Calculated properties

PBEsol run on rock-salt ZrC finished: bulk modulus = 237 GPa [lab value: bulk modulus = 223 GPa (rock salt, single crystal, from measured single-crystal elastic constants)]
PBEsol run on W5Mo (Cmmm) finished: volume = 15.7 Å³ per atom
rigid-ion Morse (force field) run on zinc-blende MgO finished: volume = 12.1 Å³ per atom [lab value: MgO (Fm-3m): volume = 9.34 Å³/atom (300 K, diffraction)]
optB88-vdW run on Pd, Hᵢ× defect, 27-atom supercell, elemental reference states (remark: doubtful: it includes the strain energy of another functional's geometry) finished: defect formation energy = 0.17 eV
PBE run on ordered Si₂.₅Ge₀.₅C₂ (Cm, No. 8), V_C× defect (site 2 of 2), 30-atom supercell, elemental reference states finished: defect formation energy = 3.14 eV
PBE run on antifluorite Rb₂Se (111) surface (Fm3̄m, No. 225), 4.6 Å thick film finished: ionization potential = 2.96 eV
PW91 run on TiZrLaNaO₆ (P2/m, No. 10) (remark: doubtful: it includes the strain energy of another functional's geometry) finished: energy of mixing from NaLaTi2O6 and NaLaZr2O6 in the Cmmm structure = 16.72 meV/atom
PBEsol run on HgZnS2 (P3m1), (11-20) surface, 7.9 Å film finished: electron affinity = 4.38 eV
r2SCAN run on CoFe₃ (010) surface (Cmmm, No. 65), 8.1 Å thick film finished: net moment = 2.55 μB per atom
HSE06 run on CdCl2-type CoCl₂, freestanding sheet, 3-layer finished: calculated band gap = 3.62 eV [lab value: CoCl2 (R-3m): band gap = 3.9 eV (film, 1 layer, scanning tunnelling spectroscopy at low temperature)]
r2SCAN run on LaAgSb2 (P4/nmm), neutral Sb vacancy (4-fold site), 32-atom cell finished: mean outward shift of the defect site's first shell of neighbours = -0.214 Å, largest shift of a host atom = 0.215 Å
PBE run on Zn₄CdMgO₆ (010) surface (Cm, No. 8), 15.1 Å thick film finished: surface energy = 0.84 J/m²
PBEsol run on Hg₂AsI (R3m, No. 160) finished: lattice constant a = 4.500 Å, lattice constant c = 22.84 Å, density = 7.500 g/cm³, mean distance to the nearest neighbour = 2.674 Å, shortest distance between two atoms = 2.531 Å
PBEsol run on ZrLi (P4/nmm), (100) surface, 7.5 Å film finished: surface energy = 1.24 J/m²
PBE run on SnIn₃Au₂ (R3m, No. 160), Bi_Sn defect, on 1 of 4 sublattice sites (remark: doubtful: it includes the strain energy of another functional's geometry) finished: substitution energy = 0.34 eV
PBEsol run on MnP-type PtGe (010) surface, 3.7 Å thick film (remark: doubtful) finished: density of states within about 0.2 eV of the Fermi level = 0.325 states/eV per atom
PBE run on rock-salt InN (Fm-3m), (110) surface, 9.8 Å film finished: density of states within about 0.2 eV of the Fermi level = 0.157 states/eV per atom
revPBE+D3(BJ) run on NaRbH₂O₂ (Pm, No. 6), Ba_Rb defect, on 1 of 6 sublattice sites (remark: doubtful: it includes the strain energy of another functional's geometry) finished: substitution energy = -1.13 eV
PBEsol run on Ge₅Si (Cm, No. 8), Liᵢ× defect, in-plane biaxial strain of +1.5%, (112̄0) orientation (pseudocubic {110}), 24-atom simulation cell, Ge-rich growth conditions (remark: doubtful) finished: defect formation energy = -0.16 eV
SevenNet-l3i5 (machine-learned potential) run on CeBaO₂F₂ (R3m, No. 160) (remark: without LO-TO splitting) finished: top optical phonon = 585 cm⁻¹
PBE run on NiFeBeSi, (110) slab, thickness ~8 Å, Ga replacing the outermost Be atoms finished: calculated band gap = 0.00 eV
PBEsol run on Cs3BrI2 (Cmmm), (100) surface, 12.6 Å film finished: mean distance to the nearest neighbour = 3.752 Å, distance between the film's outermost nuclei = 9.594 Å, shortest distance between two atoms = 3.686 Å
PBE run on Fe (Fm3̄m, No. 225) (remark: doubtful) finished: density of states within about 0.2 eV of the Fermi level = 1.738 states/eV per atom, mean Fermi velocity = 3.528 10⁵ m/s
PET-OMat-S (machine-learned potential) run on Re₂Ti (P6₃/mmc, No. 194) finished: shear modulus (Hill average) = 51.40 GPa, Young's modulus (Hill average) = 144.7 GPa, elastic constant C11 = 351.3 GPa, elastic constant C12 = 227.4 GPa, elastic constant C13 = 200.8 GPa, elastic constant C33 = 374.0 GPa
r2SCAN run on InGa2P3 (Cm) finished: volume = 21.9 Å³ per atom
PBE+D2 run on As2O3 (Fdd2), sheet, 2 layers finished: calculated band gap = 3.71 eV [lab value: bulk As2O3 (monoclinic, P21/c): band gap = 4.0 eV]
PBEsol run on Cd₃ZnTeSe₂S (Cm, No. 8) finished: volume = 27.2 Å³ per atom
LDA run on ordered W₀.₂₅Mo₀.₇₅N (P3̄m1, No. 164), Oᵢ× defect, 32-atom supercell, elemental reference states (remark: doubtful) finished: defect formation energy = 2.91 eV
PBE run on wurtzite InP (101̄0) surface (P6₃mc, No. 186), 3.6 Å thick film finished: surface energy = 0.40 J/m² [lab value: InP (F-43m): surface energy = 0.86 J/m² (single crystal, (110) face, indentation bend fracture)]
PBE+D3(BJ) run on BiSb₃SeTe₅ (Cm, No. 8), V_Te× defect (site 4 of 5), calculated in a cell of 30 atoms finished: mean outward shift of the defect site's first shell of neighbours = -0.176 Å, largest shift of a host atom = 0.692 Å
PBE run on NiPd₂IrGe₂ (P2₁/m, No. 11) finished: shortest distance between two atoms = 2.361 Å
PBE run on Mg₄GeSiO₈ (P3m1, No. 156), V_O× defect (site 4 of 4), 28-atom supercell, elemental reference states finished: defect formation energy = 4.07 eV